Calculated properties

compound & symmetry & system & theory & V/N [A^3/atom] & experiment \\
\hline
rhombohedral Ti₄Ir₂Co & R3̄m & - & PBEsol & 15 & - \\
tetragonal LaVO₄ & - & biaxial ε∥ = +1.5%, (001) plane & r2SCAN & 16 & unstrained LaVO4 (P21/c): volume 13.91 Å³/atom (diffraction) \\
orthorhombic Na₂TlInI₄ & Imma & - & PET-MAD-S 1.6 (machine-learned potential) & 38 & - \\
trigonal Zn₆STe₅ & P3m1 & - & r2SCAN & 27 & - \\
Y2Pt4PbGa & P312 & - & SevenNet-l3i5 (machine-learned potential) & 20 & - \\
rhombohedral Ba₂AsBr & R3̄m & - & HSE06 & 39 & - \\
tetragonal K₂LiScBr₆ & I4/m & biaxial ε∥ = +0.75%, (001) plane & HSE06 & 30 & - \\
rhombohedral PbZrN₂ & R3̄m & - & PET-OMAD-S (machine-learned potential) & 15 & - \\
orthorhombic GaVO₄ & Cmmm & - & r2SCAN & 10 & - \\
tetragonal Y₂W & I4/mmm & pressure: 2 GPa & SevenNet-0 (machine-learned potential) & 26 & - \\
tetragonal Pb₄STe₃ & P4/mmm & under uniaxial strain of +2% in the [001] direction & optPBE-vdW & 35 & - \\
MgAl2SnO6 & P-3m1 & - & HSE06+D3 & 11 & - \\
tetragonal SmIn₂O₄Cl & P4/mmm & - & PBEsol & 15 & - \\
orthorhombic LaYNi₂Ge₄ & Amm2 & biaxial ε∥ = +0.75%, (001) plane & PBEsol & 18 & - \\
monoclinic C₇H₄NiO₂S₇ & C2/c & pressure: 2 GPa & rVV10 & 14 & C7H4NiO2S7 (C2/c) at ambient pressure: volume 15.38 Å³/atom (diffraction) \\
rhombohedral Pt₂NiTi₃ & R3m & - & r²SCAN+rVV10 & 18 & - \\